HISS+SOC predicts that ScZr4TiGe4 [P4/m] (on the lattice of ScZr4TiSi4) has a calculated E_gap of 0.00 eV.
PBEsol gives Ti3NbAl8 [Cm] (+1% uniaxial strain along [010]) a calculated E_gap of 0.00 eV.
r²SCAN predicts that Sc5Ge3 [P63/mcm] (+1.5% biaxial strain in the (0001) plane) (remark: doubtful: the average over energy may be far from the value at the Fermi level itself, and can even change the other way) has a density of electronic states g(E) within roughly 0.4 eV on either side of the Fermi level of 0.611 states/eV per atom.
PBEsol gives CoAg4Cu3 [P3m1] a cell volume per atom of 14.1 Å^3/atom.
HSE06 predicts that gallium(III) selenide (Ga2Se3) [P61] has a ρ of 4.897 g/cm3, a mean nearest-neighbor separation of 2.382 Å, a cell length a of 6.805 Å, a unit-cell parameter c of 19.09 Å and a d_avg (Se site to first-shell neighbours) of 2.430 Å.
HSE06 predicts that NiPtAl12 [P-1] has a density of electronic states g(E) within roughly 0.4 eV on either side of the Fermi level of 0.281 states/eV per atom.
PBEsol gives ordered Hf0.25Ti0.75Si [Pmmm] an E_form of -0.58 eV/atom.
rVV10 predicts that C6H3I2NO3 [P-1] has a cell volume per atom of 14.1 Å^3/atom. In experiments on C6H3I2NO3 (P-1), the volume is 14.42 Å³/atom (120 K, diffraction).
r2SCAN+D3(BJ) gives C16H8N2 [P-1] a cell volume per atom of 10.1 Å^3/atom. As measured, it has a volume of 10.40 Å³/atom (293 K, diffraction).
HSE06+D3 predicts that C2H6IN [Pbca] has a cell volume per atom of 12.7 Å^3/atom.
PBEsol predicts that Li2CaAg2Bi2 [R-3m] has a cell volume per atom of 22.3 Å^3/atom.
HSE06 predicts that Fe7Si [I4/mmm] has a density of electronic states g(E) within roughly 0.2 eV on either side of the Fermi level of 0.294 states/eV per atom, a degree of spin polarisation around EF of -21.37 % and a maximum local spin moment of 2.859 μ_B.
r2SCAN+D3(BJ) gives Zr3GeAs [Cmcm] an E_form of -0.91 eV/atom.
r2SCAN+D3(BJ) predicts that C6H8P2O4 [P21/c] has a cell volume per atom of 11.6 Å^3/atom.
r²SCAN predicts that Ga2Al2N3Sb [R3m] has a ρ of 4.984 g/cm3, a mean nearest-neighbor separation of 2.009 Å, a cell length a of 3.140 Å, a unit-cell parameter c of 41.81 Å and an average N-site bond length (4 nearest neighbors) of 1.925 Å.
RPA@r2SCAN gives SrSiF [R-3m] an E_form of -2.24 eV/atom.
MACE-MPA-0 (machine-learned potential) predicts that BaCa2Sn [Cmcm] (+0.8% biaxial strain in the (001) plane) (remark: doubtful: it relaxed to a cell whose proportions differ from the given one's by over 8%) has a cell volume per atom of 40.3 Å^3/atom.
r2SCAN+rVV10 gives Ni2Pd2Cu [Cmcm] a density of electronic states g(E) within roughly 0.2 eV on either side of the Fermi level of 1.008 states/eV per atom, a degree of spin polarisation around EF of -72.68 % and a maximum local spin moment of 0.959 μ_B.
r²SCAN predicts that ScAlSi2 [P-3m1] (on the lattice of YAlSi2) has a density of electronic states g(E) within roughly 0.2 eV on either side of the Fermi level of 0.285 states/eV per atom, a G_VRH of 30.67 GPa, an E_VRH of 77.95 GPa, an elastic constant C11 of 123.0 GPa, an elastic constant C12 of 57.94 GPa and an elastic constant C13 of 23.13 GPa.
r²SCAN predicts that NbAl2Co [I4/mmm] (no spin) has a density of electronic states g(E) within roughly 0.4 eV on either side of the Fermi level of 1.076 states/eV per atom.
r²SCAN predicts that GeC [P21/m] (at 2.5 GPa) has a density of electronic states g(E) within roughly 0.2 eV on either side of the Fermi level of 0.123 states/eV per atom.
GW (G0W0@r2SCAN) gives C17H10FN3O2 [P-1] a calculated Eg^dir of 4.139 eV.
rMS-RPBEl gives Sb3Te4 [P63/m] (remark: doubtful: it includes the strain energy of another functional's geometry) an E_form of 0.05 eV/atom.
PBEsol gives Y2Cu2Cd [Immm] an E_form of -0.28 eV/atom.
MACE-MPA-0 (machine-learned potential) gives SrCuO2 [Cmcm] a cell volume per atom of 13.9 Å^3/atom.
SCAN predicts that NbAuAl [P63/mmc] has an E_form of -0.52 eV/atom.
vdW-DF-C09 gives Mg6MnO8 [Fm-3m] (+1% uniaxial strain along [001], other dimensions held) a net spin moment of 0.20 μB per atom.
PBEsol predicts that K7In5Sb4O16 [P2] (remark: doubtful) has a mh* (harmonic average over directions) of 1.014 m_e.
WC predicts that B6NP5 [Pmm2] (+3% biaxial strain in the (001) plane) has a mh* (harmonic average over directions) of 0.313 m_e.
r²SCAN predicts that VPd2 [Immm] has a cell length a of 2.720 Å, a lattice parameter b of 3.771 Å, a unit-cell parameter c of 8.255 Å, a ρ of 10.35 g/cm3, a mean nearest-neighbor separation of 2.680 Å and a smallest first-neighbour distance of palladium of 2.679 Å. When it is measured, a = 2.75, b = 3.751, c = 8.25 Å (diffraction, on the paper's own axes).
HSE06 gives BaSF [C2/m] a calculated E_gap of 3.74 eV. In experiments on it, the band gap is 2.7 eV (optical reflectance).
HSE06 predicts that cubic perovskite SrTaO3 (+1.5% biaxial strain in the (110) plane) has a calculated E_gap of 0.00 eV.